Sb substituting for Si in SiO2 (Pna21) (25% Sb) was studied in DFT-LDA, where its calculated widest gap near the Fermi level equals 3.248 eV and its calculated gap between filled and empty levels equals 0.393 eV. Experiment gives undoped SiO2 (P3221) an optical gap of 9.65 eV (low-loss EELS onset). willemite-II trisilicon tetranitride was studied in RPBE, where its calculated widest gap near the Fermi level equals 4.225 eV and its calculated gap between filled and empty levels equals 4.225 eV. Measurements on Si3N4 (Fd-3m) find a band gap of 5.05 eV. Within HSE06@PBE, Al1 As1 In4 P4 (Cm, No. 8) is found to have a calculated widest gap near the Fermi level of 1.180 eV and a calculated gap between filled and empty levels of 1.180 eV. Within DFT (PBE), N-site O (next to 3 Al and 3 Y) in Al2 N4 Sc1 Y1 (R-3m, No. 166) (1/16 substitution) is found to have a calculated widest gap near the Fermi level of 0.567 eV and a calculated gap between filled and empty levels of 0.000 eV. A neutral Li interstitial in octalithium plumbate (R-3, No. 148) (calculated in a cell of 30 atoms) was studied in SCAN, where its calculated widest gap near the Fermi level equals 2.820 eV and its calculated gap between filled and empty levels equals 0.043 eV. Within r2SCAN meta-GGA, magnesium metavanadate (C2/m, No. 12) is found to have a calculated widest gap near the Fermi level of 2.884 eV and a calculated gap between filled and empty levels of 2.884 eV. Within r2SCAN meta-GGA, Ga substituting for Si (site 2 of 2) in ScSi2TaO8 (I-4m2) (1 in 6) is found to have a calculated widest gap near the Fermi level of 3.850 eV and a calculated gap between filled and empty levels of 0.000 eV. Within r²SCAN+D3(BJ), Mo4 S3 Se5 (P3m1, No. 156) is found to have a calculated widest gap near the Fermi level of 0.286 eV and a calculated gap between filled and empty levels of 0.286 eV. Within DFT-LDA, a sheet of In5GaSe6 is found to have a calculated widest gap near the Fermi level of 1.301 eV and a calculated gap between filled and empty levels of 1.301 eV. SnPtS4 (P2/m) (under -2.25% of biaxial strain in the (001) plane ({10-10} on the underlying hexagonal axes)) was studied in r²SCAN+rVV10, where its calculated widest gap near the Fermi level equals 0.715 eV and its calculated gap between filled and empty levels equals 0.715 eV. H-site O (2-fold site) in H4 K2 Mg1 (I4/mmm, No. 139) (2.78% O doping, +3.6% biaxial strain in the (001) plane) was studied in DFT (PBEsol) (remark: doubtful: the moment doesn't fit the electron count, so bands are partly filled on this k-mesh), where its calculated widest gap near the Fermi level equals 3.316 eV and its calculated gap between filled and empty levels equals 0.000 eV. Pb-site Sb in La2 Pb1 S4 (I-42d, No. 122) (1/4 substitution) was studied in HSE06@PBE, where its calculated widest gap near the Fermi level equals 1.590 eV, its calculated gap between filled and empty levels equals 0.970 eV, its net spin moment of the cell equals 1 μB and its largest spin moment on one atom equals 0.247 μB. S-site As in Au3 S2 Ta1 Te2 (Cmm2, No. 35) (biaxially strained by -0.8% in the ordered crystal's own (010) plane, 1 out of 8) was studied in DFT (PBE), where its calculated widest gap near the Fermi level equals 0.753 eV and its calculated gap between filled and empty levels equals 0.000 eV. Al2 As3 Ga1 (P3m1, No. 156) was studied in WC, where its calculated widest gap near the Fermi level equals 1.073 eV and its calculated gap between filled and empty levels equals 1.073 eV. S-site As (site 1 of 2) in 4H-stannic sulfide (P6_3mc, No. 186) (1/16 substitution) was studied in HSEsol, where its calculated widest gap near the Fermi level equals 0.428 eV, its calculated gap between filled and empty levels equals 0.000 eV, its net spin moment of the cell equals 1 μB and its largest spin moment on one atom equals 0.279 μB. In the lab, undoped SnS2 (4-layer polytype, P63mc) shows a band gap of 2.22 eV (optical absorption). Al-site Mg in Al1 As1 In1 P1 (Pmm2, No. 25) (1/8 substitution) was studied in r2SCAN meta-GGA, where its calculated widest gap near the Fermi level equals 1.542 eV and its calculated gap between filled and empty levels equals 0.000 eV. Within HSE06 hybrid DFT, Cu-site Ni in copper indium disulfide (P6_3/mmc, No. 194) (1/8 substitution) (remark: doubtful) is found to have a calculated widest gap near the Fermi level of 1.544 eV. In experiments on undoped CuInS2 (I-42d), the band gap is 1.53 eV (bulk). Within PBE+D3, neutral S on the Se site (site 1 of 3) in Ga2 In2 S1 Se3 (P3m1, No. 156) (biaxial ε_∥ = -0.5% on (0001), 32 atoms/cell) is found to have a calculated widest gap near the Fermi level of 0.580 eV and a calculated gap between filled and empty levels of 0.580 eV. Neutral Mg on the Zn site in Mg3 O5 Zn2 (C2/m, No. 12) (calculated in a cell of 30 atoms) was studied in mBJ, where its calculated widest gap near the Fermi level equals 4.659 eV and its calculated gap between filled and empty levels equals 4.659 eV. Within mBJ, In-site Si in indium orthotantalate (Cmmm, No. 65) (+2% (100) epitaxial strain ({110} in tetragonal indexing), dopant fraction 1/4) is found to have a calculated widest gap near the Fermi level of 2.944 eV and a calculated gap between filled and empty levels of 1.012 eV. A neutral H interstitial in Al3 In1 Sb4 (P-43m, No. 215) (calculated in a cell of 32 atoms) was studied in revPBE+D3, where its calculated widest gap near the Fermi level equals 0.899 eV and its calculated gap between filled and empty levels equals 0.000 eV. Within DFT (PBEsol), Al5 As1 Ga1 P5 (Cm, No. 8) is found to have a calculated widest gap near the Fermi level of 1.364 eV and a calculated gap between filled and empty levels of 1.364 eV. A neutral Se interstitial in Mo1 Se4 W1 (C2/m, No. 12) (calculated in a cell of 24 atoms) was studied in r²SCANh (remark: doubtful: the cells may differ in a second way, such as a distortion that only some of them made, so their differences needn't come from the stated change), where its calculated widest gap near the Fermi level equals 1.208 eV and its calculated gap between filled and empty levels equals 1.208 eV. In the lab, Mo0.5W0.5Se2 (monolayer, P63/mmc) shows an optical gap of 1.63 eV (monolayer, 12 K, photoluminescence). Within DFT (PBE), Zn-site Al in Mg1 O4 Zn3 (P-43m, No. 215) (1/12 substitution) is found to have a calculated widest gap near the Fermi level of 1.273 eV and a calculated gap between filled and empty levels of 0.000 eV. As measured, Mg1 O4 Zn3 (alloy, P63mc) has a band gap of 3.83 eV (film, optical absorption).